Calculated properties

When ClHfS2Tl in No. 11 is calculated with DFT-r2SCAN, the a is 8.423 Å, the unit-cell parameter b is 3.699 Å, the cell length c is 8.864 Å, the crystal density is 6.012 g/cm^3, the average nearest-neighbor distance ⟨d_NN⟩ is 2.631 Å and the lattice angle β of the conventional cell is 105.2 degrees.
We ran DFT-HSE06 on BiOSe in No. 139 and found that its a is 3.979 Å, its cell length c is 15.52 Å, its crystal density is 8.217 g/cm^3, its average nearest-neighbor distance ⟨d_NN⟩ is 2.344 Å, its minimum first-shell distance around Se is 2.334 Å and its longest Se–X distance (X = first-shell neighbor) is 2.334 Å.
We ran HSE06+D3 on CdI6Sr2 in No. 162 (at a pressure of 1.5 GPa) and found that its a is 7.810 Å, its cell length c is 6.763 Å, its crystal density is 4.876 g/cm^3, its average nearest-neighbor distance ⟨d_NN⟩ is 3.059 Å, its minimum first-shell distance around Cd is 3.011 Å and its longest Cd–X distance (X = first-shell neighbor) is 3.011 Å.
When AlBP2 in No. 31 (uniaxially strained by +1.6% along [001]) is calculated with DFT-r2SCAN, the a is 3.468 Å, the unit-cell parameter b is 6.295 Å, the cell length c is 5.825 Å, the crystal density is 2.604 g/cm^3, the average nearest-neighbor distance ⟨d_NN⟩ is 2.083 Å and the minimum first-shell distance around P is 1.975 Å.
We ran DFT-r2SCAN on HfTe in P-6m2 (at 2 GPa) and found that its a is 3.721 Å, its cell length c is 3.839 Å, its crystal density is 11.04 g/cm^3, its average nearest-neighbor distance ⟨d_NN⟩ is 2.881 Å, its minimum first-shell distance around Hf is 2.881 Å and its longest Hf–X distance (X = first-shell neighbor) is 2.881 Å.
We ran DFT-r2SCAN on Ge2Ru in No. 12 and found that its a is 9.000 Å, its unit-cell parameter b is 3.091 Å, its cell length c is 7.681 Å, its crystal density is 8.759 g/cm^3, its average nearest-neighbor distance ⟨d_NN⟩ is 2.490 Å and its lattice angle β of the conventional cell is 119.0 degrees.
When MgCd2ZnO4 in Pm is calculated with DFT-HSE06, the a is 5.470 Å, the unit-cell parameter b is 3.403 Å, the cell length c is 5.988 Å, the crystal density is 5.639 g/cm^3, the average nearest-neighbor distance ⟨d_NN⟩ is 2.027 Å and the lattice angle β of the conventional cell is 90.05 degrees.
When Cd4Hg3S6Se in No. 160 (at a pressure of 1 GPa) is calculated with DFT-r2SCAN, the a is 4.174 Å, the cell length c is 71.53 Å, the crystal density is 6.104 g/cm^3 and the average nearest-neighbor distance ⟨d_NN⟩ is 2.546 Å.
We ran DFT-r2SCAN on Al2In2PSb3 in No. 160 and found that its a is 4.375 Å, its cell length c is 43.14 Å, its crystal density is 4.735 g/cm^3, its average nearest-neighbor distance ⟨d_NN⟩ is 2.621 Å, its minimum first-shell distance around Al is 2.378 Å and its longest Al–X distance (X = first-shell neighbor) is 2.679 Å.
We ran DFT-r2SCAN on SSe2Sr3 in No. 71 and found that its a is 4.378 Å, its unit-cell parameter b is 6.203 Å, its cell length c is 13.15 Å, its crystal density is 4.211 g/cm^3, its average nearest-neighbor distance ⟨d_NN⟩ is 3.074 Å and its average distance between Sr and its 6 nearest neighbours is 3.099 Å.
We ran DFT-r2SCAN on NiCu in Pmmn and found that its a is 2.494 Å, its unit-cell parameter b is 3.496 Å, its cell length c is 5.015 Å, its crystal density is 9.284 g/cm^3, its average nearest-neighbor distance ⟨d_NN⟩ is 2.455 Å and its average distance between Cu and its 12 nearest neighbours is 2.499 Å.
We ran DFT-r2SCAN on RuZn2Zr3 in No. 123 and found that its a is 3.298 Å, its cell length c is 9.926 Å, its crystal density is 7.777 g/cm^3 and its average nearest-neighbor distance ⟨d_NN⟩ is 2.849 Å.
We ran DFT-r2SCAN on AsS4Sc4 in No. 87 and found that its a is 8.352 Å, its cell length c is 5.219 Å, its crystal density is 3.493 g/cm^3 and its average nearest-neighbor distance ⟨d_NN⟩ is 2.592 Å.
Experiment gives C4CuGaN4 (P-43m) a = 5.729 Å (X-ray powder diffraction). When C4CuGaN4 in No. 215 is calculated with DFT-r2SCAN, the a is 5.811 Å, the crystal density is 2.009 g/cm^3, the average nearest-neighbor distance ⟨d_NN⟩ is 1.311 Å and the average distance from N to the nearest atom is 1.154 Å.
When CaCuLaNi in No. 38 (uniaxially strained by -3% along [001]) is calculated with DFT-r2SCAN, the a is 4.183 Å, the unit-cell parameter b is 4.045 Å, the cell length c is 10.86 Å, the crystal density is 5.442 g/cm^3, the average nearest-neighbor distance ⟨d_NN⟩ is 2.761 Å and the minimum first-shell distance around Ni is 2.522 Å.
When Al5As2P3 in No. 160 (+1.2% biaxial strain parallel to (0001)) is calculated with DFT-r2SCAN, the a is 3.974 Å, the cell length c is 47.81 Å, the crystal density is 2.878 g/cm^3, the average nearest-neighbor distance ⟨d_NN⟩ is 2.394 Å, the minimum first-shell distance around As is 2.443 Å and the longest As–X distance (X = first-shell neighbor) is 2.456 Å.
When AlGaIn3P5 in No. 8 (at a pressure of 6 GPa) is calculated with DFT-r2SCAN, the a is 13.14 Å, the unit-cell parameter b is 3.948 Å, the cell length c is 9.703 Å, the crystal density is 4.518 g/cm^3, the average nearest-neighbor distance ⟨d_NN⟩ is 2.368 Å and the minimum first-shell distance around P is 2.310 Å.
We ran DFT-r2SCAN on Zr4CdGa in I422 and found that its a is 6.942 Å, its cell length c is 5.333 Å, its crystal density is 7.068 g/cm^3, its average nearest-neighbor distance ⟨d_NN⟩ is 2.849 Å, its minimum first-shell distance around Ga is 2.666 Å and its longest Ga–X distance (X = first-shell neighbor) is 2.962 Å.
When RuCuBi2O6 in R3 (at 4 GPa) is calculated with DFT-PBEsol (remark: not the ground state), the a is 5.602 Å, the crystal density is 9.454 g/cm^3, the average nearest-neighbor distance ⟨d_NN⟩ is 2.053 Å, the minimum first-shell distance around Ru is 1.961 Å and the ΔV/V is -8.876 %.
We ran DFT-r2SCAN on LiO3Ru in No. 11 and found that its a is 5.410 Å, its unit-cell parameter b is 3.009 Å, its cell length c is 7.126 Å, its crystal density is 4.499 g/cm^3, its average nearest-neighbor distance ⟨d_NN⟩ is 1.877 Å and its lattice angle β of the conventional cell is 96.90 degrees.
Experiment gives unstrained CdSiP2 (I-42d) a = 5.678 Å. Experiment gives unstrained CdSiP2 (chalcopyrite, I-42d) a density of 4 g/cm³. We ran DFT-r2SCAN on CdSiP2 in I-42d (-0.5% biaxial strain in the (001) plane) and found that its a is 5.665 Å, its cell length c is 10.53 Å, its crystal density is 3.978 g/cm^3, its average nearest-neighbor distance ⟨d_NN⟩ is 2.329 Å, its minimum first-shell distance around Cd is 2.562 Å and its longest Cd–X distance (X = first-shell neighbor) is 2.562 Å.
When In5GaP5As in P3m1 is calculated with DFT-r2SCAN, the a is 4.147 Å, the cell length c is 20.36 Å, the crystal density is 4.783 g/cm^3 and the average nearest-neighbor distance ⟨d_NN⟩ is 2.515 Å.
When As4Cd2GeSi in No. 82 (at a pressure of 6 GPa) is calculated with DFT-HSE06, the a is 5.816 Å, the cell length c is 10.79 Å, the crystal density is 5.689 g/cm^3, the average nearest-neighbor distance ⟨d_NN⟩ is 2.388 Å, the minimum first-shell distance around Cd is 2.578 Å and the longest Cd–X distance (X = first-shell neighbor) is 2.583 Å.
When Li4SrP2 in R-3m is calculated with DFT-r2SCAN, the a is 4.276 Å, the cell length c is 23.50 Å, the crystal density is 2.374 g/cm^3 and the average nearest-neighbor distance ⟨d_NN⟩ is 2.597 Å.
In the lab, HfS2 (P-3m1) shows a density of 6.03 g/cm³. We ran DFT-r2SCAN on HfS2 in Fd-3m and found that its a is 10.36 Å, its crystal density is 5.801 g/cm^3 and its average nearest-neighbor distance ⟨d_NN⟩ is 2.549 Å.
We ran DFT-r2SCAN on SnGe in P-6m2 (-3% uniaxial strain along [0001]) and found that its a is 4.336 Å, its cell length c is 6.923 Å, its crystal density is 5.638 g/cm^3, its average nearest-neighbor distance ⟨d_NN⟩ is 2.544 Å, its minimum first-shell distance around Sn is 2.641 Å and its longest Sn–X distance (X = first-shell neighbor) is 2.793 Å.
We ran DFT-HSE06 on BrF2K in No. 166 and found that its a is 4.317 Å, its cell length c is 18.27 Å, its crystal density is 2.653 g/cm^3 and its average nearest-neighbor distance ⟨d_NN⟩ is 2.153 Å.
We ran DFT-r2SCAN on FrPtF6 in R-3m (+2% biaxial strain in the (0001) plane) (remark: doubtful: two programs disagree under PBEsol) and found that its a is 5.885 Å, its cell length c is 15.54 Å and its perpendicular strain ε_⊥ along the (0001) normal is -1.913 %.
We ran DFT-r2SCAN on AsCu2Ge4Sb5 in No. 8 and found that its a is 7.327 Å, its unit-cell parameter b is 12.64 Å, its cell length c is 7.325 Å, its crystal density is 5.713 g/cm^3, its average nearest-neighbor distance ⟨d_NN⟩ is 2.492 Å and its lattice angle β of the conventional cell is 109.3 degrees.
We ran DFT-r2SCAN on Al3Hf2Ti2 in No. 191 and found that its a is 5.248 Å, its cell length c is 5.154 Å, its crystal density is 7.207 g/cm^3, its average nearest-neighbor distance ⟨d_NN⟩ is 2.665 Å and its average distance from Ti to the nearest atom is 2.403 Å.
When AgPd2S3 in No. 164 is calculated with DFT-HSE06, the a is 6.985 Å, the cell length c is 5.309 Å, the crystal density is 6.173 g/cm^3, the average nearest-neighbor distance ⟨d_NN⟩ is 2.409 Å and the average distance between Pd and its 4 nearest neighbours is 2.340 Å.
In the lab, Ca3OSn (Pm-3m) shows a = 4.83 Å (cubic antiperovskite). We ran DFT-r2SCAN on antiperovskite Ca3OSn and found that its a is 4.817 Å, its crystal density is 3.788 g/cm^3 and its average nearest-neighbor distance ⟨d_NN⟩ is 2.608 Å.